{"compound": "Be4B (tetraberyllium boride)", "space_group": "P4/nmm, #129", "method": "AM05", "unit-cell parameter a [Å]": 3.336, "lattice constant c [Å]": 7.002, "expt.": "a = 3.369, c = 7.05 Å (diffraction)"}
{"compound": "CsLu7Se11", "space_group": "Cmce", "method": "vdW-DF2", "unit-cell parameter a [Å]": 16.369, "b-axis length [Å]": 14.298, "lattice constant c [Å]": 20.092, "expt.": "a = 15.849, b = 13.858, c = 19.509 Å (293 K, diffraction, on the paper's own axes)"}
{"compound": "1T-titanium disulphide", "space_group": "P-3m1, #164", "method": "PBEsol", "unit-cell parameter a [Å]": 3.352, "lattice constant c [Å]": 5.636, "expt.": "a = 3.408, c = 5.699 Å (hexagonal layered, powder)"}
{"compound": "L12 LuPt3", "space_group": "Pm-3m", "method": "optB86b-vdW", "unit-cell parameter a [Å]": 4.054, "expt.": "a = 4.027 Å (X-ray powder diffraction)"}